Computed values

Formula	Space group	System	Functional	Remark	Result	lab value
hexagonal Ni2In	P63/mmc	-	DFT (PBE)	-	a-axis length 4.319 Å; lattice parameter c 5.256 Å; theoretical density 9.082 g/cm^3; mean nearest-neighbour distance 2.538 Å; shortest Ni nearest-neighbour distance 2.493 Å; longest Ni bond length in the first coordination shell 2.819 Å	a = 4.18, c = 5.15 Å (NiAs type, composition may deviate from nominal)
cubic Na2S	-	-	DFT-LDA	-	volume 22 Å^3/atom	volume = 23.39 Å³/atom (diffraction)
ordered In0.25Ga0.5Al0.25P	No. 6	(010) in-plane biaxial strain of +1.5%, no out-of-plane cell relaxation	DFT (PBE)	-	ΔE vs. the undeformed cell 5.164 meV atom⁻¹; mean in-plane normal stress in the tension-positive convention 2.513 GPa	-
In5P2As3	Imm2	-0.75% biaxial strain in the (010) plane	r2SCAN meta-GGA	-	ΔE vs. the undeformed cell 1.200 meV atom⁻¹; mean in-plane normal stress in the tension-positive convention -0.928 GPa	-
cubic TiSrO3	No. 221	biaxial ε∥ = +2.4%, (110) plane	DFT (PBEsol)	-	minimum optical phonon frequency ω_min at the Γ point (imaginary modes negative) -199.5 cm^-1	-
rock salt CrN	No. 225	-	MACE-MPA-0 (machine-learned potential)	not the ground state	polycrystalline longitudinal sound velocity 5.553 km s⁻¹; transverse acoustic velocity vT in polycrystalline form 2.434 km s⁻¹; Debye temperature derived from elastic moduli 398.6 K	-
VSi5C6	No. 115	-	PET-OMAD-S (machine-learned potential)	without LO-TO splitting	top zone-centre optical mode 885 cm^-1	-
Lu2GaP3	P-6m2	-	PET-OMat-S (machine-learned potential)	without LO-TO splitting	top zone-centre optical mode 298 cm^-1	-
NiCoSi4	No. 123	-	DFT (PBE)	-	volume 13 Å^3/atom	-
NiAl5	C2/m	-3% uniaxial strain along [100]	DFT (PBE)	-	a-axis length 13.71 Å; unit cell dimension b 2.902 Å; lattice parameter c 4.768 Å; theoretical density 3.594 g/cm^3; mean nearest-neighbour distance 2.634 Å; shortest Al nearest-neighbour distance 2.597 Å	-
HfSe2	-	free-standing 2D crystal, in-plane εxx = εyy = +1%	HSE06 hybrid DFT	-	CBM depth below vacuum 4.7 eV	-
ZnSiAsSb	R3m	+1% biaxial strain in the (0001) plane, other dimensions held	PBE+D3(BJ)	-	DOS near EF (about ±0.2 eV) 0.325 states/eV per atom; avg. Fermi velocity vF 4.314 10⁵ m/s	-
Al2NP	No. 156	pressurized to 10 GPa	PET-OMAD-S+D3(BJ) (machine-learned potential)	-	minimum optical phonon frequency ω_min at the Γ point (imaginary modes negative) 60.31 cm^-1	-
zinc blende GaN	No. 216	pressurized to 10 GPa	GFN1-xTB (tight binding)	-	polycrystalline shear modulus in the Voigt-Reuss-Hill approximation 56.86 GPa; Hill Young's modulus EH 150.5 GPa; relative enthalpy ΔH vs. the P63/mmc polymorph -200.3 meV atom⁻¹	GaN (F-43m): Young's modulus = 293 GPa (film, Berkovich nanoindentation); GaN (wurtzite, P63mc) at ambient pressure: shear modulus = 121 GPa (single crystal, indentation)
cubic perovskite CoLaO3	-	-	DFT (PBEsol)	doubtful	largest local magnetic moment (spin contribution) 1.385 Bohr magnetons	-
rhombohedral GeTe	-	pressurized to 1.5 GPa	DFT-LDA	without LO-TO splitting	top zone-centre optical mode 134 cm^-1	GeTe (rhombohedral ferroelectric, R3m) at ambient pressure: highest zone-centre phonon = 127 cm⁻¹ (Raman scattering)
NbZr2N3	No. 164	-	DFT (PBEsol)	-	DOS near EF (about ±0.2 eV) 0.357 states/eV per atom	-
HfSi7C8	Pm	-	r2SCAN meta-GGA	-	formation energy per atom -0.3 eV/atom	-
ordered In0.625Sc0.375N	No. 111	-	AM05	doubtful: it includes the strain energy of another functional's geometry	formation energy per atom -0.6 eV/atom	-
Al4Hf8CN3	No. 164	-	r2SCAN meta-GGA	-	formation energy per atom -1.1 eV/atom	-
B2 AlPd	No. 221	-	DFT-LDA	-	DOS near EF (about ±0.2 eV) 0.310 states/eV per atom; avg. Fermi velocity vF 9.983 10⁵ m/s; polycrystalline shear modulus in the Voigt-Reuss-Hill approximation 57.98 GPa; Hill Young's modulus EH 157.3 GPa; elastic stiffness coefficient c11 221.4 GPa; elastic stiffness coefficient c12 164.1 GPa	-
ZnLaPt2	No. 123	-	DFT (PBE)	-	theoretical density 12.57 g/cm^3; mean nearest-neighbour distance 2.845 Å; a-axis length 3.433 Å; lattice parameter c 6.664 Å; average nearest-neighbor distance at the 12-coordinate La site 3.210 Å	-
α-Ta2C	P-3m1	at 20 GPa	DFT-LDA	-	DOS near EF (about ±0.2 eV) 0.240 states/eV per atom	-
ordered Si0.5Ge0.5	No. 1	pressurized to 10 GPa	DFT-LDA	-	computed band gap Eg 0.0 eV	Si0.5Ge0.5 (alloy, amorphous): optical gap = 1.45 eV (film, hydrogenated a-Si,Ge:H, about 50 at.% Ge, glow discharge, Tauc plot)
Y2Mn2O3S3	P-4m2	-	DFT (PBEsol)	-	magnetic moment per atom 0.7 μB/atom	-
SnSi2O6	No. 21	-	PW91	doubtful: it includes the strain energy of another functional's geometry	formation energy per atom -2.4 eV/atom	-
cubic PbZrO3	Pm-3m	-	r2SCAN meta-GGA	-	volume 14 Å^3/atom	PbZrO3 (Pbam): volume = 14.25 Å³/atom (300 K, diffraction)
GaScYN3	No. 156	lattice parameters set to YScInN3 values	r2SCAN meta-GGA	-	minimum optical phonon frequency ω_min at the Γ point (imaginary modes negative) -43.98 cm^-1	-
Pt2CoNi	I-4m2	-	DFT (PBEsol)	-	ħω_p,c 4.915 eV; direction-averaged ρλ 7.194 10⁻¹⁶ Ω m²; (ρλ)_ab 6.763 10⁻¹⁶ Ω m²; ρλ product along [001] 8.247 10⁻¹⁶ Ω m²	-
TaSiC2	No. 115	-	DFT (PBE)	-	DOS near EF (about ±0.2 eV) 0.529 states/eV per atom; avg. Fermi velocity vF 3.925 10⁵ m/s	-
PbSn2Si	No. 115	-	PET-MAD-S 1.6 (machine-learned potential)	-	elastic stiffness coefficient c44 25.84 GPa; Poisson's ratio νH in the Hill approximation 0.308; polycrystalline longitudinal sound velocity 3.420 km s⁻¹; transverse acoustic velocity vT in polycrystalline form 1.803 km s⁻¹; Debye temperature derived from elastic moduli 187.9 K	-
SnPbO2	No. 99	-	rev-vdW-DF2	-	polycrystalline shear modulus in the Voigt-Reuss-Hill approximation 19.97 GPa; Hill Young's modulus EH 50.66 GPa; elastic stiffness coefficient c11 82.77 GPa; elastic stiffness coefficient c12 75.36 GPa; elastic stiffness coefficient c13 17.04 GPa	-